Calculated properties

TaRuN2 (P-6m2) was studied in GGA-PBE, where its density of states within about 0.2 eV of the Fermi level equals 0.941 states/eV per atom and its mean Fermi velocity equals 2.507 10⁵ m/s.
Measurements on Ni (Fm-3m) find an ordered moment of 0.6 μB (for Ni, reduced to saturation at 0 K). nickel was studied in GGA-PBE, where its density of states within about 0.2 eV of the Fermi level equals 1.699 states/eV per atom, its mean Fermi velocity equals 2.813 10⁵ m/s, its spin polarisation near the Fermi level equals -79.57 % and its largest spin moment on one atom equals 0.674 μB.
Within GGA-PBE, BaNbS3 (P63/mmc) is found to have a density of states within about 0.2 eV of the Fermi level of 0.327 states/eV per atom.
A sheet of LuLaTe6 (-2.4% biaxial strain in its plane) was studied in r²SCAN, where its density of states within about 0.2 eV of the Fermi level equals 0.170 states/eV per atom and its mean in-plane stress, positive in tension equals -5.618 N/m.
titanium (Im-3m) was studied in r²SCAN, where its density of states within about 0.2 eV of the Fermi level equals 2.223 states/eV per atom and its mean Fermi velocity equals 3.027 10⁵ m/s.
Experiment gives Pd (Fm-3m) at ambient pressure a plasma energy of 5.46 eV (Drude fit by eye to infrared optical constants). palladium (at p = 5 GPa) was studied in GGA-PBEsol, where its density of states within about 0.2 eV of the Fermi level equals 2.070 states/eV per atom, its mean Fermi velocity equals 3.084 10⁵ m/s, its Drude plasma energy (mean over directions) equals 7.649 eV and its resistivity times mean free path, ρλ (mean over directions) equals 3.981 10⁻¹⁶ Ω m².
PtCo2Ni (P4/mmm) was studied in WC, where its density of states within about 0.2 eV of the Fermi level equals 1.072 states/eV per atom, its mean Fermi velocity equals 3.190 10⁵ m/s, its spin polarisation near the Fermi level equals -66.14 % and its largest spin moment on one atom equals 1.838 μB.
In2GaNAs2 (P3m1) was studied in WC, where its density of states within about 0.2 eV of the Fermi level equals 0.125 states/eV per atom.
Nb3Ta3PtAl (R3) (biaxial ε∥ = +2.25%, (0001) plane) was studied in r²SCAN, where its density of states within about 0.2 eV of the Fermi level equals 1.198 states/eV per atom, its energy relative to the unstrained cell equals 15.36 meV/atom and its mean in-plane stress, positive in tension equals 6.297 GPa.
Within GGA-PBEsol, Ta3IrSi4 (Pm) is found to have a density of states within about 0.2 eV of the Fermi level of 0.367 states/eV per atom.
Co2PtSi6 (Immm) was studied in GGA-PBE, where its density of states within about 0.2 eV of the Fermi level equals 0.302 states/eV per atom.
Ru7Co (Pmmm) (+2.4% biaxial (001) strain at constant perpendicular cell length) was studied in GGA-PBE, where its density of states within about 0.2 eV of the Fermi level equals 1.285 states/eV per atom, its spin polarisation near the Fermi level equals -8.53 %, its largest spin moment on one atom equals 1.313 μB, its energy relative to the unstrained cell equals 30.55 meV/atom and its mean in-plane stress, positive in tension equals 14.64 GPa.
PtPd2NiGe4 (Pm) was studied in GGA-PBE, where its density of states within about 0.2 eV of the Fermi level equals 0.320 states/eV per atom.
As measured, HfN (Fm-3m) has a shear modulus of 141 GPa (isotropic average), a Young's modulus of 420 GPa (ceramic, 298 K, stoichiometric, porosity unknown), a C11 of 679 GPa (295 K, neutron scattering) and a C12 of 119 GPa (rock salt). Within GGA-PBEsol, rock-salt hafnium(III) nitride (Fm-3m) is found to have a density of states within about 0.2 eV of the Fermi level of 0.299 states/eV per atom, a mean Fermi velocity of 11.08 10⁵ m/s, a shear modulus (Hill average) of 168.9 GPa, a Young's modulus (Hill average) of 425.2 GPa, an elastic constant C11 of 652.0 GPa and an elastic constant C12 of 114.7 GPa.
FeZn3C4 (Immm) (at p = 8 GPa) was studied in GGA-PBEsol, where its density of states within about 0.2 eV of the Fermi level equals 0.284 states/eV per atom.
PbWS3Se (P3m1) was studied in r²SCAN+rVV10, where its density of states within about 0.2 eV of the Fermi level equals 0.331 states/eV per atom.
Ag2Pb (Fm-3m) was studied in LDA, where its density of states within about 0.2 eV of the Fermi level equals 0.378 states/eV per atom and its mean Fermi velocity equals 10.91 10⁵ m/s.
Experiment gives unstrained NbN (Fm-3m) a shear modulus of 165 GPa (Voigt average of elastic constants measured by neutron scattering), a C11 of 608 GPa (295 K, neutron scattering) and a C12 of 134 GPa (295 K, neutron scattering). Experiment gives unstrained NbN (cubic, Fm-3m) a Young's modulus of 360 GPa (298 K). cubic niobium(III) nitride (at the lattice parameters of ZrN) was studied in GGA-PBE, where its density of states within about 0.2 eV of the Fermi level equals 0.553 states/eV per atom, its mean Fermi velocity equals 7.462 10⁵ m/s, its shear modulus (Hill average) equals 84.27 GPa, its Young's modulus (Hill average) equals 217.8 GPa, its elastic constant C11 equals 339.5 GPa and its elastic constant C12 equals 92.14 GPa.
SnGeSi (P3m1) (-3% [11-20] uniaxial strain) was studied in r²SCAN, where its density of states within about 0.2 eV of the Fermi level equals 0.026 states/eV per atom, its energy relative to the unstrained cell equals 8.304 meV/atom and its uniaxial stress, positive in tension equals -3.512 GPa.
ZrNbMo2N4 (P2/m) (biaxial ε∥ = +1.5%, (001) plane) was studied in GGA-PBE, where its density of states within about 0.2 eV of the Fermi level equals 0.343 states/eV per atom.
Within GGA-PBEsol, Ti3MoSi3Ge (Pm) (-3% [100] uniaxial strain) (remark: doubtful: it relaxed to a cell whose proportions differ from the given one's by over 8%) is found to have a density of states within about 0.2 eV of the Fermi level of 0.592 states/eV per atom, an energy relative to the unstrained cell of 6.961 meV/atom and a uniaxial stress, positive in tension of -4.678 GPa.
A two-dimensional (2D) nanosheet of ordered NbW0.5Mo0.5S3Se (ε_biax = +1.5% in plane) was studied in GGA-PBEsol, where its density of states within about 0.2 eV of the Fermi level equals 0.524 states/eV per atom, its energy relative to the unstrained cell equals 6.100 meV/atom and its mean in-plane stress, positive in tension equals 2.148 N/m.
Within GGA-PBE, RuIr (P4/mmm) (at the lattice parameters of NbIr) is found to have a density of states within about 0.2 eV of the Fermi level of 1.209 states/eV per atom and a mean Fermi velocity of 5.534 10⁵ m/s.
Within GGA-PBE, YbTiWO6 (P4mm) (at the lattice parameters of YbHfWO6) is found to have a density of states within about 0.2 eV of the Fermi level of 0.570 states/eV per atom.